Calculated properties

Compound, Symmetry, Case, Functional, Remark, Result, experiment
GeSiO4, P-42_1m, +0.5% uniaxial strain along [001], DFT (PBEsol), -, calculated band gap 2.9 eV, -
RuTiSi, Pnma, +4.5% shear strain between [001] and [010], DFT (PBE), -, density of states within about 0.4 eV of the Fermi level 0.619 states/eV per atom; energy relative to the unstrained cell 9.457 meV/atom; shear stress 4.517 GPa, -
AlIn3O6, R3, -, DFT (PBE), -, bulk modulus 163 GPa, -
hexagonal indium zinc sulfide, P6_3mc, -3% uniaxial strain along [1-100], PBE+D3(BJ), -, mean transverse strain 0.936 %, -
AuBiCl4, Cmmm, -, r²SCAN+D3(BJ), -, calculated band gap 1.2 eV, -
MnTe, P63/mmc, +2.4% biaxial strain in the (0001) plane, DFT (PBE), -, density of states within about 0.2 eV of the Fermi level 1.208 states/eV per atom; mean Fermi velocity 2.315 10⁵ m/s; spin polarisation near the Fermi level -35.03 %; largest spin moment on one atom 2.378 μB, "unstrained MnTe (hexagonal NiAs type, P63/mmc): ordered moment 4.8 μB (for Mn, neutron diffraction)"
CSi3, P3m1, "+1% uniaxial strain along [0001], other dimensions held", PET-OMAD-S (machine-learned potential), -, lowest optical phonon at the zone centre (negative if imaginary) 173.2 cm⁻¹, -
rock-salt TiN, Fm-3m, +3% shear strain between [001] and [110], DFT (PBE), without LO-TO splitting, highest zone-center phonon 511 cm⁻¹, -